DFT results

When BaSrS2 (space group #160) is calculated with r2SCAN+rVV10, the cell volume per atom is 29.7 Å³/atom.
We ran r2SCAN on Sc2Ir3Al9 (space group #15) and found that its cell volume per atom is 15.9 Å³/atom.
When LaYSb2 (space group R-3m) is calculated with r2SCAN+rVV10, the cell volume per atom is 32.1 Å³/atom.
When SrMn3P2 (space group #12) is calculated with r2SCAN, the cell volume per atom is 18.4 Å³/atom.
We ran r2SCAN on Sc3CoIr2 (space group #65) and found that its cell volume per atom is 16.2 Å³/atom.
When Cs6AuH3Br2 (space group #12) is calculated with r2SCAN+rVV10, the cell volume per atom is 38.5 Å³/atom.
We ran r2SCAN on LaIr5 (space group #191) and found that its cell volume per atom is 17.8 Å³/atom. Measurements on it find a volume of 17.63 Å³/atom (diffraction).
We ran r2SCAN on MgPdSn (space group #216) and found that its cell volume per atom is 20.8 Å³/atom.
When InPuCl5 (space group #1) is calculated with r2SCAN+U, the cell volume per atom is 29.4 Å³/atom.
We ran r2SCAN+rVV10 on Cs10O3Br4 (space group #139) and found that its cell volume per atom is 38.5 Å³/atom.
When La4CuZnRh2O12 (space group #2) is calculated with r2SCAN+U, the cell volume per atom is 12.4 Å³/atom.
When C5H8N4O3 (space group P21) is calculated with r2SCAN+rVV10, the cell volume per atom is 8.9 Å³/atom. Experiment gives C5H8N4O3 (P21) a volume of 9.63 Å³/atom (295 K, diffraction).
We ran r2SCAN+rVV10 on La4CN (space group P2/m) and found that its cell volume per atom is 26.5 Å³/atom.
We ran r2SCAN+U on K4SrPu3O12 (space group #148) and found that its cell volume per atom is 15.9 Å³/atom.
When CsRbNiI4 (space group #11) is calculated with r2SCAN+U+rVV10, the cell volume per atom is 42.5 Å³/atom.
When Sc7As3 (space group P63mc) is calculated with r2SCAN, the cell volume per atom is 21.0 Å³/atom.
When LaCoRhP2 (space group #119) is calculated with r2SCAN, the cell volume per atom is 17.1 Å³/atom.
We ran r2SCAN on SrCu4Sb2 (space group #166) and found that its cell volume per atom is 19.4 Å³/atom.
When Y3PtAgAuIn3 (space group P-6) is calculated with r2SCAN, the cell volume per atom is 22.4 Å³/atom.
When KBa3NpS6 (space group R-3c) is calculated with r2SCAN+rVV10, the cell volume per atom is 28.8 Å³/atom.
We ran r2SCAN+U on orthorhombic vanadium(III) orthophosphate (space group #63) and found that its cell volume per atom is 10.8 Å³/atom. When it is measured, the volume is 10.65 Å³/atom (diffraction).
When LaMgGeH (space group #129) is calculated with r2SCAN, the cell volume per atom is 19.0 Å³/atom.
We ran r2SCAN on SrCu3Si (space group Imma) and found that its cell volume per atom is 18.0 Å³/atom.
We ran r2SCAN+rVV10 on C28H18Br4CoF2N2O2 (space group #5) and found that its cell volume per atom is 11.3 Å³/atom.
We ran r2SCAN on V4Rh5Zn (space group #123) and found that its cell volume per atom is 13.6 Å³/atom.
When CoPd2Cu (space group #160) is calculated with r2SCAN, the cell volume per atom is 13.3 Å³/atom.
We ran r2SCAN+rVV10 on RbTlCdBr4 (space group #11) and found that its cell volume per atom is 35.3 Å³/atom.
When LaNiPdAl5 (space group Imm2) is calculated with r2SCAN, the cell volume per atom is 17.8 Å³/atom.
When plumbic oxide (space group #11) is calculated with r2SCAN+rVV10, the cell volume per atom is 16.9 Å³/atom. Experiment gives PbO2 (P42/mnm) a volume of 13.87 Å³/atom (diffraction).
We ran r2SCAN on LiBa2IO6 (space group #225) and found that its cell volume per atom is 13.8 Å³/atom.
When silver metaborate (space group #15) is calculated with r2SCAN+rVV10, the cell volume per atom is 11.9 Å³/atom.
When Ta2ReBe2 (space group #127) is calculated with r2SCAN, the cell volume per atom is 13.0 Å³/atom.